Simulation summary

According to r2SCAN + spin-orbit coupling, tetragonal AcSbOSe2 in P4/nmm, tetragonal has a r2SCAN gap with the coupling of 0.00 eV. According to r2SCAN + spin-orbit coupling, monoclinic Sn2PbCaS4 in P2/m, monoclinic has a r2SCAN gap with the coupling of 0.00 eV. According to r2SCAN + spin-orbit coupling, Sr2Bi4Ti5O18 in P1 has a r2SCAN gap with the coupling of 2.59 eV. At the r2SCAN + spin-orbit coupling level, rhombohedral KBrF6 in R-3m, rhombohedral shows a r2SCAN gap with the coupling of 3.88 eV. At the r2SCAN + spin-orbit coupling level, orthorhombic Cd2Rb3Cl4F3 in Imm2, orthorhombic shows a r2SCAN gap with the coupling of 3.95 eV. According to r2SCAN + spin-orbit coupling, SbF3 in P212121 has a r2SCAN gap with the coupling of 5.17 eV. Experimentally, SbF3 (Ama2) has an optical gap of 4.3 eV (UV-vis-NIR absorption edge). At the r2SCAN + spin-orbit coupling level, tetragonal Mg2K3H7 in I4/mmm, tetragonal shows a r2SCAN gap with the coupling of 4.06 eV. At the r2SCAN + spin-orbit coupling level, monoclinic Bi7Cs3Se12 in Cm, monoclinic shows a r2SCAN gap with the coupling of 0.38 eV. According to r2SCAN + spin-orbit coupling, jadarite (LiNaHSiB3O8) has a r2SCAN gap with the coupling of 6.02 eV. At the r2SCAN + spin-orbit coupling level, rhombohedral In3TlCs2F12 in R-3m, rhombohedral shows a r2SCAN gap with the coupling of 4.37 eV. At the r2SCAN + spin-orbit coupling level, cubic SnRuMnTa in F-43m, cubic shows a r2SCAN gap with the coupling of 0.10 eV. According to r2SCAN + spin-orbit coupling, monoclinic C16H12N2 in P21/c, monoclinic has a r2SCAN gap with the coupling of 2.42 eV. At the r2SCAN + spin-orbit coupling level, triclinic Cs2Mo2O5(HAsO4)2·H2O in P-1, triclinic shows a r2SCAN gap with the coupling of 3.83 eV. According to r2SCAN + spin-orbit coupling, tetragonal RaTe3 in P-421m, tetragonal has a r2SCAN gap with the coupling of 1.00 eV. At the r2SCAN + spin-orbit coupling level, monoclinic Li3InAs2O8 in C2/m, monoclinic shows a r2SCAN gap with the coupling of 3.33 eV. According to r2SCAN + spin-orbit coupling, C14H13O5P in P-1 has a r2SCAN gap with the coupling of 2.99 eV. According to r2SCAN + spin-orbit coupling, orthorhombic KPO3 in Pnma, orthorhombic has a r2SCAN gap with the coupling of 5.69 eV. At the r2SCAN + spin-orbit coupling level, triclinic C26H26Br2O2P2 in P-1, triclinic shows a r2SCAN gap with the coupling of 3.40 eV. According to r2SCAN + spin-orbit coupling, monoclinic Cs4OCl2 in C2/m, monoclinic has a r2SCAN gap with the coupling of 2.13 eV. According to r2SCAN + spin-orbit coupling, Ba2UOsO8 in P-1 has a r2SCAN gap with the coupling of 0.63 eV. At the r2SCAN + spin-orbit coupling level, orthorhombic Pb2Sb2O7 in Ima2, orthorhombic shows a r2SCAN gap with the coupling of 2.36 eV. According to r2SCAN + spin-orbit coupling, hexagonal GaNa3K6Sb4 in P63/mmc, hexagonal has a r2SCAN gap with the coupling of 1.12 eV. At the r2SCAN + spin-orbit coupling level, monoclinic AsN4S4F5 in P21/m, monoclinic shows a r2SCAN gap with the coupling of 1.62 eV. According to r2SCAN + spin-orbit coupling, tetragonal ZnAg2GeTe4 in I-4, tetragonal has a r2SCAN gap with the coupling of 0.27 eV. According to r2SCAN + spin-orbit coupling, triclinic C9H10AgClN6O4 in P-1, triclinic has a r2SCAN gap with the coupling of 2.29 eV. According to r2SCAN + spin-orbit coupling, Ca2AlRhO5 in Cmc21 has a r2SCAN gap with the coupling of 1.89 eV. At the r2SCAN + spin-orbit coupling level, monoclinic SbTeI in C2/m, monoclinic shows a r2SCAN gap with the coupling of 0.81 eV. When SbTeI (phase not stated) is measured, the optical gap is 1.28 eV (in the basal plane, E perpendicular to c). At the r2SCAN + spin-orbit coupling level, trigonal Li2MgSe2O6 in P-3, trigonal shows a r2SCAN gap with the coupling of 4.37 eV. According to r2SCAN + spin-orbit coupling, orthorhombic Na2CsAs in Pmmn, orthorhombic has a r2SCAN gap with the coupling of 0.62 eV. According to r2SCAN + spin-orbit coupling, rhombohedral PtSe2 in R-3m, rhombohedral has a r2SCAN gap with the coupling of 0.47 eV. In experiments on PtSe2 (1T, P-3m1), the band gap is 0.62 eV (film, bilayer, scanning tunneling spectroscopy). At the r2SCAN + spin-orbit coupling level, Ti(N3)Cl3 in P-1 shows a r2SCAN gap with the coupling of 2.57 eV. According to r2SCAN + spin-orbit coupling, monoclinic SnCaCl6 in C2/m, monoclinic has a r2SCAN gap with the coupling of 2.95 eV.